Simulation summary

Q: What does DFT-PBEsol give for CsTiI3 (P63/mmc, hexagonal)?
A: The electronic density of states near the Fermi level (within about 0.2 eV) is 0.774 states/eV per atom, the spin polarisation in the vicinity of the Fermi level is 82.58 % and the largest local magnetic moment (spin contribution) is 1.046 μB.

Q: What does DFT-PBEsol give for TiRuNi3In3 (Amm2, orthorhombic)?
A: The electronic density of states near the Fermi level (within about 0.2 eV) is 0.702 states/eV per atom.

In experiments on unstrained Co0.5Pd0.5 (alloy, Fm-3m), the ordered moment is 1.97 μB (for Co, magnetic diffuse neutron scattering).
Task: estimate the rMS-RPBEl result for CoPd (Pmma, orthorhombic) ((001) biaxial strain, ε_∥ = +3%, ε_⊥ = 0).
Answer: electronic density of states near the Fermi level (within about 0.2 eV) 0.758 states/eV per atom, average band velocity magnitude at E_F 3.562 10⁵ m/s, spin polarisation in the vicinity of the Fermi level -62.40 % and largest local magnetic moment (spin contribution) 2.114 μB

Task: estimate the mBEEF result for B2 VRu (Pm-3m, cubic) (uniaxial strain ε = -1.2% along [111]).
Answer: electronic density of states near the Fermi level (within about 0.2 eV) 1.550 states/eV per atom, average band velocity magnitude at E_F 3.286 10⁵ m/s, strain energy E_s 1.254 meV atom⁻¹ and uniaxial tensile stress (negative in compression) -2.973 GPa

Q: What does PBEsol+SOC give for Na2CuSnCl6 (R3, rhombohedral)?
A: The electronic density of states near the Fermi level (within about 0.2 eV) is 0.206 states/eV per atom.

Q: What does DFT (r2SCAN) give for Ba2Pt3CuSn4 (P-4m2, tetragonal) (uniaxial strain ε = +4.5% along [001])?
A: The electronic density of states near the Fermi level (within about 0.2 eV) is 0.503 states/eV per atom and the uniaxial tensile stress (negative in compression) is 3.032 GPa.

Task: estimate the hybrid DFT (HSE06) result for bismuth-IV (uniaxial strain ε = -3% along [010]).
Answer: electronic density of states near the Fermi level (within about 0.2 eV) 0.493 states/eV per atom and uniaxial tensile stress (negative in compression) -1.357 GPa

Task: estimate the SG4 result for Co2TaSi2 (I4/mmm, tetragonal).
Answer: electronic density of states near the Fermi level (within about 0.2 eV) 0.468 states/eV per atom

Q: What does rMS-RPBEl give for PbTi2HfO6 (Fm-3m, cubic) (at 8 GPa) (remark: doubtful)?
A: The electronic density of states near the Fermi level (within about 0.2 eV) is 0.392 states/eV per atom and the largest local magnetic moment (spin contribution) is 0.884 μB.

Q: What does DFT (r2SCAN) give for Zr2CoGe2 (C2/m, monoclinic) (at 15 GPa)?
A: The electronic density of states near the Fermi level (within about 0.2 eV) is 0.514 states/eV per atom.

Q: What does DFT-PBEsol give for Li4MnTe4 (I-42m)?
A: The electronic density of states near the Fermi level (within about 0.2 eV) is 0.374 states/eV per atom, the spin polarisation in the vicinity of the Fermi level is 99.99 %, the elastic constant C11 is 25.47 GPa, the elastic constant C12 is 27.34 GPa, the elastic constant C13 is 15.26 GPa and the elastic constant C33 is 16.31 GPa.

Q: What does DFT-PBEsol give for BaNiGa2 (Cmcm, orthorhombic) (strained +2.25% in shear between [001] and [010])?
A: The electronic density of states near the Fermi level (within about 0.2 eV) is 0.598 states/eV per atom, the strain energy E_s is 0.777 meV atom⁻¹ and the shearing stress is 0.529 GPa.

Task: estimate the DFT (r2SCAN) result for HfPdBi (P-62m, hexagonal).
Answer: electronic density of states near the Fermi level (within about 0.2 eV) 0.736 states/eV per atom

Q: What does DFT (LDA) give for Hf2NbSe2Te4 (P3m1, trigonal) (+4.5% isotropic strain within the (0001) plane)?
A: The electronic density of states near the Fermi level (within about 0.2 eV) is 0.428 states/eV per atom.

Task: estimate the r2SCAN+SOC result for Sc2PtCu2 (I4/mmm, tetragonal) (uniaxial strain ε = -2.4% along [110]).
Answer: electronic density of states near the Fermi level (within about 0.2 eV) 0.362 states/eV per atom

Task: estimate the AM05 result for Ru2AgNiAl4 (P4mm).
Answer: electronic density of states near the Fermi level (within about 0.2 eV) 0.511 states/eV per atom

Task: estimate the r2SCAN+rVV10 result for Sb3Se4 (R-3m, rhombohedral).
Answer: electronic density of states near the Fermi level (within about 0.2 eV) 0.405 states/eV per atom

Q: What does DFT (r2SCAN) give for ordered Hf1.5Ti0.5N (Amm2, orthorhombic)?
A: The electronic density of states near the Fermi level (within about 0.2 eV) is 0.416 states/eV per atom.

Q: What does HSE03+SOC give for Ti3W5 (Im-3m, cubic)?
A: The electronic density of states near the Fermi level (within about 0.2 eV) is 1.179 states/eV per atom.

Q: What does LDA+U give for GdCoGe3 (Pmn21)?
A: The electronic density of states near the Fermi level (within about 0.2 eV) is 0.330 states/eV per atom, the spin polarisation in the vicinity of the Fermi level is -10.17 % and the largest local magnetic moment (spin contribution) is 6.910 μB.

In experiments on CoPt (P4/mmm), the ordered moment is 1.7 μB (for Co, on a powder).
Task: estimate the optB88-vdW result for L10 CoPt (uniaxial strain ε = +0.5% along [001]).
Answer: electronic density of states near the Fermi level (within about 0.2 eV) 1.137 states/eV per atom, average band velocity magnitude at E_F 3.691 10⁵ m/s, spin polarisation in the vicinity of the Fermi level -64.81 %, largest local magnetic moment (spin contribution) 1.818 μB, strain energy E_s 0.136 meV atom⁻¹ and uniaxial tensile stress (negative in compression) 1.028 GPa

Task: estimate the rVV10 result for Pt2NbS6 (C2/m, monoclinic).
Answer: electronic density of states near the Fermi level (within about 0.2 eV) 0.614 states/eV per atom

Task: estimate the PBEsol+D3(BJ)-ATM result for MgSnSSe (P2/m) (at 9 GPa).
Answer: electronic density of states near the Fermi level (within about 0.2 eV) 0.078 states/eV per atom

Task: estimate the hybrid DFT (HSE06) result for TiNi2Zn3 (P4/mmm).
Answer: electronic density of states near the Fermi level (within about 0.2 eV) 0.499 states/eV per atom